Computed values

Calculations on tetragonal ClOSb (No. 129) with r2SCAN+D3(BJ) yield a calculated lowest direct bandgap of 2.967 eV.

Calculations on CuGaTe2 (Pm) (-0.8% biaxial strain in the (001) plane) with HSE06+D3(BJ) (remark: doubtful) yield a calculated lowest direct bandgap of 0.948 eV. In experiments on unstrained CuGaTe2 (chalcopyrite, I-42d), the band gap is 1.23 eV.

Calculations on orthorhombic C2N2Se3 (No. 62) (on the lattice of C2N2S3) with PBE0 yield a calculated lowest direct bandgap of 3.563 eV.

Calculations on tetragonal AlGa2N4Y (No. 82) with DFT-HSE06 yield a calculated lowest direct bandgap of 3.797 eV.

With DFT-HSE06, we obtain for triclinic AlGaP2Se4Te4 (No. 1) a calculated lowest direct bandgap of 1.485 eV.

Calculations on monoclinic AgAlO8Se2 (No. 12) (at 2 GPa) with TPSS yield a calculated lowest direct bandgap of 2.223 eV.

With rVV10, we obtain for monoclinic C6H10F6N2Si (No. 13) (at 8 GPa) a calculated lowest direct bandgap of 3.793 eV.

Calculations on Sr2Sb2O2Se3 (C2/m) with DFT-HSE06 yield a calculated lowest direct bandgap of 1.278 eV. Experiment gives Sr2Sb2O2Se3 (P21/c) a band gap of 1.72 eV (powder, diffuse reflectance).

With HSE06+D3, we obtain for cubic CH4 (No. 217) (at 1.5 GPa) a calculated lowest direct bandgap of 9.795 eV.

Calculations on monoclinic Nb2O6Pd (No. 12) (on the lattice of CuNb2O6) with DFT-HSE06 (remark: doubtful: a missing or small moment may come from starting with too little spin, or none) yield a calculated lowest direct bandgap of 2.039 eV.

With DD-RSH-CAM, we obtain for SrPtCl6 (R-3m) (on the lattice of SrPtBr6) a calculated lowest direct bandgap of 5.085 eV.

With PBE0, we obtain for monoclinic Cs2I6RbTl3 (No. 12) (-1.2% biaxial strain in the (001) plane) a calculated lowest direct bandgap of 4.595 eV.

With OFR2, we obtain for orthorhombic SeSn (No. 62) (+2.25% shear strain between [010] and [001]) a calculated lowest direct bandgap of 1.022 eV. When unstrained SeSn (orthorhombic layered Pmcn, Pnma) is measured, the smallest direct gap is 1.05 eV (300 K, polarised white-light reflection/transmission).

Calculations on MgCdSSe (R3m) (on the lattice of MgZnSSe) with DFT-HSE06 yield a calculated lowest direct bandgap of 2.443 eV and a harmonic mean of the directional hole effective masses of 0.463 m₀.

With DFT-HSE06, we obtain for hexagonal NaNbS2 (No. 187) (-3% biaxial strain in the (0001) plane) a calculated lowest direct bandgap of 2.151 eV, a harmonic mean of the directional hole effective masses of 0.520 m₀, an elastic strain energy of 22.83 meV atom⁻¹ and a mean in-plane stress (negative in compression) of -7.173 GPa.

Calculations on monoclinic As5Ga6P (No. 8) (-1% biaxial strain in the (010) plane) with HSE06@PBE yield a calculated lowest direct bandgap of 1.524 eV.

Calculations on alpha-MoTe2 (+4.5% shear strain between [11-20] and [0001]) with DFT-HSE06 yield a calculated lowest direct bandgap of 1.443 eV. In experiments on unstrained MoTe2 (P63/mmc), the smallest direct gap is 1.06 eV (spectroscopic ellipsometry).

With DFT (LDA), we obtain for trigonal Bi2CaO6 (No. 162) a calculated lowest direct bandgap of 1.575 eV.

Calculations on monoclinic FScSe (No. 12) with r2SCAN+D3(BJ) yield a calculated lowest direct bandgap of 1.993 eV.

With DD-RSH-CAM, we obtain for tetragonal AsCCl (No. 107) a calculated lowest direct bandgap of 6.145 eV.

Calculations on trigonal As6BiRb3Se12 (No. 147) with DFT-HSE06 yield a calculated lowest direct bandgap of 2.396 eV and a harmonic mean of the directional hole effective masses of 2.031 m₀.

With SCAN+rVV10, we obtain for orthorhombic GeHgLi2S2Se2 (No. 42) (+2% biaxial strain in the (001) plane) a calculated lowest direct bandgap of 1.311 eV.

Calculations on trigonal CsF6ScZn (No. 149) with DFT-HSE06 yield a calculated lowest direct bandgap of 7.893 eV.

With evGW0@r2SCAN, we obtain for HgI (I4/mmm) (-2% biaxial strain in the (001) plane) a calculated lowest direct bandgap of 3.170 eV.